DFT results

In3GaP4O16 (C2) | r2SCAN | formation enthalpy: -2.0 eV atom⁻¹
NbW<sub>2</sub>Mo<sub>8</sub> (C2/m), -2.4% isotropic strain within the (010) plane | TM | average DOS within approximately ±0.4 eV of the Fermi level: 0.538 states/eV per atom
Cd<sub>2</sub>Mg<sub>2</sub>SSe<sub>3</sub> (P3m1) | PBEsol | Debye temperature from elastic constants: 213.1 K
CdPb<sub>3</sub>Se<sub>2</sub>Te<sub>2</sub> (R3m), using the MgPb<sub>3</sub>Se<sub>2</sub>Te<sub>2</sub> cell parameters | r2SCAN | hole effective mass (harmonic mean over directions): 0.296 m0
GaB<sub>2</sub>As<sub>3</sub> (P6<sub>3</sub>mc), +1% isotropic strain within the (0001) plane | HSE06 | computed smallest direct gap: 0.846 eV
In<sub>7</sub>P<sub>6</sub>Sb (Cm) | HSE06 | computed VBM–CBM gap: 0.8 eV
Cu3Au-type Ni<sub>3</sub>In | r2SCAN+SOC | average DOS within approximately ±0.2 eV of the Fermi level: 0.714 states/eV per atom | max. atomic spin moment m<sub>s</sub>: 0.342 μ_B | maximum absolute site-resolved orbital moment m<sub>orb</sub>: 0.025 μ_B
MnAu5Ag2 (I4/mmm) | HSE06 | computed VBM–CBM gap: 0.0 eV
Sc<sub>2</sub>IrCo (P4/mmm) | PBEsol | average volume per atom: 16 Å^3/atom
SnPbMg<sub>2</sub>Se<sub>2</sub>Te<sub>2</sub> (P3m1), -2% isotropic strain within the (0001) plane | PBEsol | hole effective mass (harmonic mean over directions): 0.524 m0 | median photon energy of the optical transitions: 3.586 eV | ΔE vs. the undeformed cell: 5.525 meV/atom | avg. in-plane stress (+ = tension): -1.371 GPa
Re<sub>3</sub>Se<sub>4</sub>Te<sub>2</sub> (P3m1), P = 3 GPa | rev-vdW-DF2 | average DOS within approximately ±0.2 eV of the Fermi level: 0.893 states/eV per atom
MgZnGa2Al2O8 (Imm2), -1% biaxial strain in the (001) plane | GW (G0W0 from r2SCAN) | energy at which optical absorption first reaches 10 per micrometre: 6.934 eV | optical reflectivity at a wavelength of 589 nm: 6.961 % | real refractive index (589 nm): 1.717 | extinction coefficient k at 589 nm: 0.000 | real refractive index (193 nm): 1.990 | extinction coefficient k at 193 nm: 0.079
YSc<sub>2</sub>Ge<sub>4</sub> (Immm) | PET-OMat-S (machine-learned potential) | average volume per atom: 20 Å^3/atom
Ruddlesden-Popper Ba2SnO4 (I4/mmm) | GLLB-SC | computed smallest direct gap: 5.630 eV
MgLaNi<sub>2</sub>Sb<sub>2</sub> (P-3m1) | MS0 | formation enthalpy: -0.7 eV atom⁻¹
Ni2CuAl (P4/mmm) | PBEsol | Debye temperature from elastic constants: 506.8 K
RhCo<sub>5</sub>Ni<sub>4</sub> (P3m1), -1.5% isotropic strain within the (0001) plane | PBEsol | lattice parameter along the a axis: 2.462 angstrom | lattice parameter c: 20.19 angstrom | crystal density: 9.913 g/cm³ | average nearest-neighbor distance: 2.432 angstrom | d<sub>min</sub>(Ni–first shell): 2.430 angstrom | distance from Ni to its farthest first-shell neighbor: 2.593 angstrom
sodium manganese(III) oxide (NaMnO<sub>2</sub>) (P2/c), -0.75% uniaxial strain parallel to [001] | PBEsol | distance from Mn to its farthest first-shell neighbor: 1.921 angstrom | mean transverse strain ε<sub>trans</sub>: 0.167 %
Cs<sub>2</sub>SnBr<sub>4</sub>I<sub>2</sub> (I4/mmm), using the Cs<sub>2</sub>SnCl<sub>4</sub>I<sub>2</sub> cell parameters | HSEsol | computed smallest direct gap: 1.334 eV; vs experiment: Cs2SnBr4I2 (alloy, Fm-3m): optical gap 1.63 eV (film, UV-vis-NIR absorption edge)
ZrSnS4 (P-4m2) | PET-OMat-S (machine-learned potential) | G<sub>VRH</sub>: 23.52 GPa | E<sub>VRH</sub>: 58.25 GPa | C<sub>11</sub>: 79.11 GPa | C<sub>12</sub>: 11.58 GPa | C<sub>13</sub>: 24.41 GPa | C<sub>33</sub>: 55.96 GPa
L12 Fe<sub>3</sub>Pt, +1% isotropic strain within the (111) plane | MACE-MPA-0 (machine-learned potential) | average volume per atom: 13 Å^3/atom; vs experiment: unstrained Fe3Pt (Pm-3m): volume 12.97 Å³/atom (diffraction)
VFe (P4/mmm) | PBEsol | formation enthalpy: -0.2 eV atom⁻¹
Ti<sub>3</sub>ZrIn<sub>2</sub>C<sub>2</sub> (P-3m1), using the Hf<sub>3</sub>ZrIn<sub>2</sub>C<sub>2</sub> cell parameters | MS-PBEl | average DOS within approximately ±0.4 eV of the Fermi level: 0.386 states/eV per atom
MgVSe<sub>2</sub> (C2/m) | PBEsol | crystal density: 5.159 g/cm³ | average nearest-neighbor distance: 2.631 angstrom | lattice parameter along the a axis: 6.342 angstrom | lattice constant b: 3.788 angstrom | lattice parameter c: 6.626 angstrom | lattice parameter β (conventional cell): 109.5 °